Simulation summary

[r²SCAN+rVV10] manganese chromate (MnCrO4) in No. 65: volume = 9.2 Å3/atom; vs experiment: MnCrO4 (Cmcm): volume 12.84 Å³/atom (298 K, diffraction)
[DFT-r2SCAN] Eu5Nb4O16(AsO4) in No. 15: volume = 12.7 Å3/atom
[r²SCAN+U] LiMn2HF4 in No. 141: volume = 13.4 Å3/atom
[DFT-PBE] PrOs4Si2 in No. 65: volume = 16.4 Å3/atom
[DFT-r2SCAN] Li2MoO4 in I-42d: volume = 12.4 Å3/atom; vs experiment: Li2MoO4 (R-3): volume 13.49 Å³/atom (150 K, diffraction)
[DFT-r2SCAN] Cs2Zn3N2S in No. 4: volume = 25.0 Å3/atom
[DFT-r2SCAN] BaCoS2 in No. 122: volume = 23.8 Å3/atom; vs experiment: BaCoS2 (Cmme): volume 23.35 Å³/atom (diffraction)
[r²SCAN+U] NaCrVO4 in No. 36: volume = 9.9 Å3/atom
[DFT-r2SCAN] ErRe2Si2 in No. 59: volume = 17.0 Å3/atom
[DFT-r2SCAN] Ca4Pd7As6 in No. 229: volume = 18.3 Å3/atom
[DFT-r2SCAN] cesium heptafluorotungstate(VI) (CsWF7) in No. 146: volume = 16.8 Å3/atom
[HSE06+D3] AlOF in P21/c, no spin: volume = 9.4 Å3/atom
[r²SCAN+U] cobaltic oxide (Co2O3) in No. 70: volume = 9.2 Å3/atom
[r²SCAN+U] LiTl2MoF6 in No. 225: volume = 14.6 Å3/atom
[vdW-DF-cx] Ag2CuNbSe4 in No. 111: volume = 25.9 Å3/atom
[r²SCAN+rVV10] vanadium(II) fluoride (VF2) in No. 136: volume = 12.2 Å3/atom; vs experiment: volume 12.44 Å³/atom (diffraction)
[DFT-r2SCAN] Li2Ti2O5 in C2/m: volume = 9.8 Å3/atom
[r²SCAN+rVV10] V3AsCl3 in No. 166: volume = 19.4 Å3/atom
[r²SCAN+rVV10] AgBe2AlTe4 in I-4: volume = 26.0 Å3/atom
[DFT-r2SCAN] BaMg2CdPb2 in No. 38: volume = 31.3 Å3/atom
[r²SCAN+U] TlFe2O4 in No. 227: volume = 12.7 Å3/atom
[r²SCAN+rVV10] Cs3Si5H in No. 194: volume = 36.0 Å3/atom
[DFT-r2SCAN] rock-salt praseodymium mononitride in No. 225: volume = 17.8 Å3/atom; vs experiment: volume 18.63 Å³/atom (diffraction)
[DFT-r2SCAN] Cs2PuO4 in No. 139: volume = 20.4 Å3/atom
[DFT-PBE] rubidium aluminate (RbAlO2) in No. 122: volume = 16.0 Å3/atom; vs experiment: RbAlO2 (Fd-3m): volume 15.47 Å³/atom (diffraction)
[DFT-r2SCAN] V3Rh in Pm-3n: volume = 13.4 Å3/atom; vs experiment: volume 13.54 Å³/atom (diffraction)
[DFT-r2SCAN] Sc2PtSn in No. 31: volume = 21.1 Å3/atom
[DFT-r2SCAN] CsPd3PbS2 in No. 166: volume = 28.1 Å3/atom
[DFT-r2SCAN] CsNaCo4As4 in No. 107: volume = 20.5 Å3/atom
[DFT-r2SCAN] Li2Ir in No. 194: volume = 14.5 Å3/atom
[DFT-r2SCAN] Ca3SnH2 in No. 63: volume = 21.9 Å3/atom; vs experiment: volume 21.93 Å³/atom (296 K, diffraction)
[r²SCAN+U] PrNiO3 perovskite in No. 62: volume = 11.3 Å3/atom; vs experiment: volume 11.09 Å³/atom (diffraction)